Within DFT (PBE), rock-salt SnAs (Fm-3m) (remark: without LO-TO splitting) is found to have a highest optical phonon frequency at Γ of 81 cm^-1. Within LAK, ZrN (P63/mmc, hexagonal) is found to have a volume per atom of 12 Å3/atom. In experiments on ZrN (Fm-3m), the volume is 11.99 Å³/atom (diffraction). Ca3Sn2O7 (Cmcm, orthorhombic) was studied in mBJ, where its conduction-band effective mass equals 0.58 m₀. Cu2CoSnS4 (Fmm2, orthorhombic) (+1% axial strain in the [010] direction) was studied in PET-OMat-S (machine-learned potential), where its volume per atom equals 20 Å3/atom. Experiment gives unstrained Cu2CoSnS4 (I-42m) a volume of 19.63 Å³/atom (diffraction).